With GGA-PBEsol, we obtain for BaIrF6 (R-3m) (-3% uniaxial strain along [11-20]) a density of states N(E) averaged over approximately E_F ± 0.2 eV of 0.920 states/eV per atom, an electron spin polarization in an energy window around E_F of -97.85 %, a maximum atom-resolved spin moment of 0.687 Bohr magnetons, a strain energy per atom of 2.650 meV per atom and a stress along the uniaxial loading direction (positive for tension) of -1.665 GPa. With r2SCAN meta-GGA, we obtain for Co₃PdSiGe₃ (Cm, monoclinic) (-0.8% isotropic strain within the (100) plane) a density of states N(E) averaged over approximately E_F ± 0.2 eV of 0.506 states/eV per atom, a strain energy per atom of 1.056 meV per atom and an average of the two in-plane principal stresses (tension taken as positive) of -1.659 GPa. With GGA-PBEsol, we obtain for Mg6Rh2Pt (P-3m1) (+2% biaxial strain in the (0001) plane, other dimensions held) a density of states N(E) averaged over approximately E_F ± 0.2 eV of 0.315 states/eV per atom, a strain energy per atom of 8.643 meV per atom and an average of the two in-plane principal stresses (tension taken as positive) of 4.086 GPa. With r2SCAN meta-GGA, we obtain for Au₅W (P6̄2m, hexagonal) a density of states N(E) averaged over approximately E_F ± 0.2 eV of 0.550 states/eV per atom. Calculations on Ag₃Ni₅ (Fmmm, orthorhombic) (under uniaxial strain of -1.2% in the [100] direction) with r2SCAN meta-GGA yield a density of states N(E) averaged over approximately E_F ± 0.2 eV of 0.862 states/eV per atom, an electron spin polarization in an energy window around E_F of -66.92 %, a maximum atom-resolved spin moment of 0.663 Bohr magnetons, a strain energy per atom of 1.045 meV per atom and a stress along the uniaxial loading direction (positive for tension) of -1.906 GPa. Calculations on AlCr₄ (I4/m, tetragonal) with HSE06 hybrid DFT yield a density of states N(E) averaged over approximately E_F ± 0.2 eV of 0.436 states/eV per atom, a polycrystalline shear modulus in the Voigt-Reuss-Hill approximation of 144.4 GPa, a VRH Young's modulus of 361.3 GPa, a second-order elastic constant C11 of 421.4 GPa, a second-order elastic constant C12 of 157.6 GPa and a second-order elastic constant C13 of 141.2 GPa. With GGA-PBEsol, we obtain for Pb₃Sn₅Si₂ (Imm2, orthorhombic) (with the lattice vectors of Sn₅Ge₃Si₂) a density of states N(E) averaged over approximately E_F ± 0.2 eV of 0.108 states/eV per atom. With r2SCAN meta-GGA, we obtain for In₃Ni₄ (I4/mmm, tetragonal) (remark: doubtful) a density of states N(E) averaged over approximately E_F ± 0.2 eV of 0.674 states/eV per atom. With r2SCAN+rVV10, we obtain for W₂MoSe₃Te₃ (P3m1, trigonal) (pressurized to 3 GPa) a density of states N(E) averaged over approximately E_F ± 0.2 eV of 0.328 states/eV per atom. With MS-B86bl, we obtain for ordered Cr₄In₀.₅Ga₀.₅ (P4/m, tetragonal) ([110], [001] shear strain component = +3%) a density of states N(E) averaged over approximately E_F ± 0.2 eV of 0.112 states/eV per atom and a maximum atom-resolved spin moment of 1.950 Bohr magnetons. With r2SCAN meta-GGA, we obtain for Ga₂PdCo₂IrMn₂ (P4̄m2, tetragonal) (-1.2% isotropic strain within the (001) plane) a density of states N(E) averaged over approximately E_F ± 0.2 eV of 0.342 states/eV per atom, an electron spin polarization in an energy window around E_F of 24.53 %, a maximum atom-resolved spin moment of 3.552 Bohr magnetons, a strain energy per atom of 2.365 meV per atom and an average of the two in-plane principal stresses (tension taken as positive) of -2.058 GPa. With r2SCAN meta-GGA, we obtain for InNi₂Pd (P4/mmm, tetragonal) (+2% equibiaxial strain in (001), other strain components zero) a density of states N(E) averaged over approximately E_F ± 0.2 eV of 0.761 states/eV per atom, an average Fermi velocity of 2.890 10⁵ m/s, an electron spin polarization in an energy window around E_F of -66.66 %, a maximum atom-resolved spin moment of 0.449 Bohr magnetons, a strain energy per atom of 11.71 meV per atom and an average of the two in-plane principal stresses (tension taken as positive) of 6.558 GPa. Calculations on WHfZr₂N₄ (C2/m, monoclinic) with GGA-PBEsol yield a density of states N(E) averaged over approximately E_F ± 0.2 eV of 0.259 states/eV per atom. Calculations on Au3In (I4/mmm) with GGA-PBEsol yield a density of states N(E) averaged over approximately E_F ± 0.2 eV of 0.305 states/eV per atom and an average Fermi velocity of 10.80 10⁵ m/s. Calculations on Ru₂LuGeC (Cmcm, orthorhombic) with AM05 yield a density of states N(E) averaged over approximately E_F ± 0.2 eV of 0.502 states/eV per atom. Calculations on Mo₅WN₃ (P3m1, trigonal) (+2% isotropic strain within the (0001) plane) with HSE06 hybrid DFT yield a density of states N(E) averaged over approximately E_F ± 0.2 eV of 0.413 states/eV per atom, a strain energy per atom of 18.36 meV per atom and an average of the two in-plane principal stresses (tension taken as positive) of 11.87 GPa. Calculations on BiAu₃ (I4/mmm, tetragonal) with BLYP yield a density of states N(E) averaged over approximately E_F ± 0.2 eV of 0.419 states/eV per atom and an average Fermi velocity of 6.946 10⁵ m/s. With GGA-PBEsol, we obtain for tin(II) sulfide (P6̄m2, hexagonal) a density of states N(E) averaged over approximately E_F ± 0.2 eV of 0.270 states/eV per atom, an average Fermi velocity of 7.048 10⁵ m/s, a polycrystalline shear modulus in the Voigt-Reuss-Hill approximation of 15.43 GPa, a VRH Young's modulus of 42.17 GPa, a second-order elastic constant C11 of 53.18 GPa and a second-order elastic constant C12 of 38.57 GPa. In experiments on SnS (Pnma), the shear modulus is 23.11 GPa (polycrystal, 97% dense, ultrasonic speeds) and the Young's modulus is 39.6 GPa (ultrasonic pulse echo). Calculations on Ti3MoSi4 (Pmmm) with HSE06 hybrid DFT yield a density of states N(E) averaged over approximately E_F ± 0.2 eV of 0.345 states/eV per atom. With vdW-DF3-opt2, we obtain for MoSnS2Se2 (C2/m) (on the lattice of HfSnS2Se2) a density of states N(E) averaged over approximately E_F ± 0.2 eV of 0.404 states/eV per atom. Calculations on SnFe₅ (P3̄m1, trigonal) (-4.5% isotropic strain within the (0001) plane) with HSE06 hybrid DFT yield a density of states N(E) averaged over approximately E_F ± 0.2 eV of 0.278 states/eV per atom, an electron spin polarization in an energy window around E_F of -13.47 % and a maximum atom-resolved spin moment of 2.934 Bohr magnetons. With r2SCAN meta-GGA, we obtain for Y₄CNS₂ (P2/m, monoclinic) (-0.8% isotropic strain within the (001) plane) a density of states N(E) averaged over approximately E_F ± 0.2 eV of 0.212 states/eV per atom, a strain energy per atom of 1.853 meV per atom and an average of the two in-plane principal stresses (tension taken as positive) of -2.042 GPa. With DFT-LDA, we obtain for InB₃NP₃ (Pm, monoclinic) a density of states N(E) averaged over approximately E_F ± 0.2 eV of 0.206 states/eV per atom. With HSE06 hybrid DFT, we obtain for Au3Cu7 (C2/m) (+2.4% uniaxial strain along [100]) a density of states N(E) averaged over approximately E_F ± 0.2 eV of 0.220 states/eV per atom. With GGA-PBEsol, we obtain for Hf4Co2NiPt (Pm) (at 20 GPa) a density of states N(E) averaged over approximately E_F ± 0.2 eV of 0.626 states/eV per atom. With vdW-DF2, we obtain for CrMo4Ni (P3m1) (on the lattice of WMo4Ni) a density of states N(E) averaged over approximately E_F ± 0.2 eV of 1.169 states/eV per atom, an electron spin polarization in an energy window around E_F of -8.46 % and a maximum atom-resolved spin moment of 1.063 Bohr magnetons. Calculations on KCo2Se2 (I4/mmm) with HSE06 hybrid DFT yield a density of states N(E) averaged over approximately E_F ± 0.2 eV of 0.232 states/eV per atom, an electron spin polarization in an energy window around E_F of -8.20 % and a maximum atom-resolved spin moment of 2.147 Bohr magnetons. Measurements on KCo2Se2 (I4/mmm) find an ordered moment of 0.72 μB (single crystal, for Co, SQUID-VSM magnetisation). With r2SCAN+D3(BJ), we obtain for MgAu₄Ca₅ (P4/mmm, tetragonal) (under uniaxial strain of +2.4% in the [001] direction) a density of states N(E) averaged over approximately E_F ± 0.2 eV of 0.673 states/eV per atom. Calculations on PdTeSe (Pmn21) with SCAN+rVV10 yield a density of states N(E) averaged over approximately E_F ± 0.2 eV of 0.526 states/eV per atom. With WC, we obtain for Sn₄CuAu₂ (C2/m, monoclinic) (pressurized to 2 GPa) a density of states N(E) averaged over approximately E_F ± 0.2 eV of 0.326 states/eV per atom. Calculations on Fe3Pt2Ni5 (P4/mmm) with MN15-L yield a density of states N(E) averaged over approximately E_F ± 0.2 eV of 0.914 states/eV per atom, an electron spin polarization in an energy window around E_F of -67.68 % and a maximum atom-resolved spin moment of 3.147 Bohr magnetons. With r2SCAN meta-GGA, we obtain for MnAg5 (Cmmm) a density of states N(E) averaged over approximately E_F ± 0.2 eV of 0.322 states/eV per atom, an electron spin polarization in an energy window around E_F of -17.56 %, a polycrystalline shear modulus in the Voigt-Reuss-Hill approximation of 32.94 GPa, a VRH Young's modulus of 89.14 GPa, a maximum atom-resolved spin moment of 4.466 Bohr magnetons and a ν_H of 0.353.